Computed values

When SrAl2As2 in P2/m is calculated with r2SCAN meta-GGA, the electron effective mass along the b axis is 0.14 mₑ, the effective mass of electrons at an angle of 17° to the normal of the (100) plane is 0.86 mₑ and the m_e* at 17° from c is 1.3 mₑ. We ran r2SCAN meta-GGA on orthorhombic ScMgNi₁₀ intermetallic in Pmmm, orthorhombic and found that its E_form is -0.12 eV per atom. When cubic Y₄Ir₇Si₆ (yttrium iridium silicide) in Im3̄m, cubic is calculated with r2SCAN meta-GGA, the ε_2^inter(0.5 eV) is 48, the ε_2^inter(0.75 eV) is 9.2, the ε_2^inter(1 eV) is 3.5, the ε_2^inter(1.25 eV) is 6.8, the ε_2^inter(1.5 eV) is 8.6 and the ε_2^inter(2 eV) is 12. When monoclinic SrMgUO₅ (strontium magnesium uranium oxide) in C2/c, monoclinic is calculated with r2SCAN shifted to the HSE06 gap with spin–orbit coupling, the photon energy hν at the 1 per micron onset of direct absorption is 3.93 eV, the calculated absorption threshold measured from the band-gap energy is 0.19 eV, the photon energy hν at the 10 per micron onset of direct absorption is 4.93 eV, the direct optical absorption coefficient α at λ = 589 nm is 0.00 per μm and the maximum theoretical PV efficiency for a 0.5-micrometer-thick absorber (direct absorption only) is 0.1 %. When hexagonal Hf₃Zr₃FeAl₂ intermetallic in P6̄2m, hexagonal is calculated with r2SCAN meta-GGA, the E_form is -0.24 eV per atom. Measurements on Gd2Zr2O7 (Fd-3m) find a bulk modulus of 174 GPa (ultrasonic pulse-echo). We ran r2SCAN meta-GGA on monoclinic gadolinium zirconate (Gd₂Zr₂O₇) in C2/m, monoclinic and found that its d ln M/d ln V is 0.01 and its bulk modulus B is 88.6 GPa. We ran r2SCAN+rVV10 shifted to the HSE06 gap on monoclinic Y₂Br₂Cl in C2/m, monoclinic and found that its refractive index n at 7° from [100] (λ = 589 nm) is 2.02, its refractive index n for 589 nm light polarised almost normal to the a–b plane is 3.03 and its n (E ∥ b, λ = 589 nm) is 3.85. We ran r2SCAN meta-GGA on tetragonal Ra₂ZnF₆ (radium zinc fluoride) in I4/mmm, tetragonal and found that its cell volume per atom is 16.0 A^3/atom. We ran r2SCAN meta-GGA on Fe4Co in C2/m and found that its E_form is -0.08 eV per atom. When monoclinic CaGaNbO₅ (calcium gallium niobium oxide) in C2/c, monoclinic is calculated with r2SCAN meta-GGA, the electron effective mass along c is 0.60 mₑ, the conduction-band effective mass along the bc-plane normal is 1.4 mₑ and the electron effective mass along the b axis is 1.8 mₑ. In the lab, Al2O3 (R-3c) shows a shear modulus of 163 GPa (corundum, polycrystal, 298 K), a Young's modulus of 400 GPa (rhombohedral, ceramic, 293 K), a Poisson's ratio of 0.22 (ceramic, sintered), a density of 3.9 g/cm³ (corundum, sapphire) and a bulk modulus of 253 GPa (corundum, adiabatic). We ran r2SCAN meta-GGA on α-alumina in R3̄c, rhombohedral and found that its shear modulus is 165 GPa, its Young's modulus is 407 GPa, its lateral contraction ratio ν is 0.24, its volumetric mass density is 3.99 g cm⁻³, its bulk modulus B is 256 GPa and its universal elastic anisotropy index is 0.14. We ran r2SCAN+rVV10 on cubic Na₆HgBr₆Cl₂ in Fm3̄m, cubic and found that its electron effective mass for density of states calculations is 0.46 mₑ, its effective density of states for electrons at room temperature is 7.8e+18 cm^-3, its gap to the next-higher conduction band is 2.75 eV, its hole effective mass m_h* is 2.0 mₑ, its m_dh* is 8.0 mₑ and its effective density of states at the valence band edge at room temperature is 5.7e+20 cm^-3. When hexagonal PrZnSn intermetallic in P6₃/mmc, hexagonal is calculated with r2SCAN meta-GGA, the ρ × λ (worst axis) is 102 ×10⁻¹⁶ Ω m². When rhombohedral CsTbS₂ (cesium terbium sulfide) in R3̄m, rhombohedral is calculated with r2SCAN+rVV10, the average net Bader charge per Cs atom is 0.79 e, the average net Bader charge per Tb atom is 1.97 e and the average net Bader charge per S atom is -1.38 e. We ran r2SCAN meta-GGA on triclinic Ag₂CuMgCl₆ (silver copper magnesium chloride) in P1, triclinic and found that its Cu–Cl nearest-neighbor distance is 2.31 Å, its Mg–Cl nearest-neighbor distance is 2.42 Å and its Ag–Cl nearest-neighbor distance is 2.55 Å. When monoclinic La₆As₃TeSe₂ in C2/m, monoclinic is calculated with r2SCAN+rVV10, the reflectance at 450 nm is 28 %, the reflectance at 550 nm is 26 %, the reflectance at 633 nm is 18 % and the reflectance at 650 nm is 17 %. We ran r2SCAN meta-GGA on MgZnO2 in Pna21 and found that its ratio of bulk to shear moduli (K/G) is 2.97, its longitudinal wave velocity is 6.80 km s⁻¹, its v_t is 3.28 km s⁻¹, its mean sound speed is 3.68 km s⁻¹, its Debye temperature θ_D is 482 K and its minimum lattice thermal conductivity κ_min is 1.4 W/(m·K). When HfZr3Ni2 in Fmm2 is calculated with r2SCAN meta-GGA, the E_form is -0.31 eV per atom. When RbNaCo2Cl6 in C2/c is calculated with r2SCAN+U+rVV10, the principal EFG component V_zz at the Rb site is -1.47 ×10²¹ V/m², the EFG asymmetry (Rb) is 0.47, the absolute value of the nuclear quadrupole coupling constant of rubidium is 4.76 MHz, the highest Rb NQR frequency is 2.47 MHz, the principal EFG component V_zz at the Na site is -1.26 ×10²¹ V/m² and the EFG asymmetry (Na) is 0.47. When CaAcReO6 in P312 is calculated with r2SCAN meta-GGA, the average atomic basin volume of calcium from Bader analysis is 11.5 Å3, the average atomic basin volume of actinium from Bader analysis is 23.4 Å3, the average atomic basin volume of rhenium from Bader analysis is 8.6 Å3 and the average atomic basin volume of oxygen from Bader analysis is 15.7 Å3. When orthorhombic SrLa₃VO₈ (strontium lanthanum vanadium oxide) in Cmcm, orthorhombic is calculated with r2SCAN meta-GGA, the electron effective mass m* is 5.20 mₑ. We ran r2SCAN+U on monoclinic SrMgCo₂F₈ (strontium magnesium cobalt fluoride) in P2/m, monoclinic and found that its maximum spin moment within an atomic sphere is 2.63 μ_B. When monoclinic Ba₂SnBiP (barium tin bismuth phosphide) in P2₁/m, monoclinic is calculated with r2SCAN+rVV10 (remark: metallic, and in good metals electrons carry most of the heat), the ratio of bulk to shear moduli (K/G) is 4.27, the longitudinal wave velocity is 2.57 km s⁻¹, the v_t is 1.08 km s⁻¹, the mean sound speed is 1.23 km s⁻¹, the Debye temperature θ_D is 108 K and the minimum lattice thermal conductivity κ_min is 0.23 W/(m·K). We ran r2SCAN meta-GGA on monoclinic YNi₃Cu₉ intermetallic in C2/m, monoclinic and found that its reflectance at 450 nm is 58 %, its reflectance at 550 nm is 61 %, its reflectance at 633 nm is 62 % and its reflectance at 650 nm is 62 %.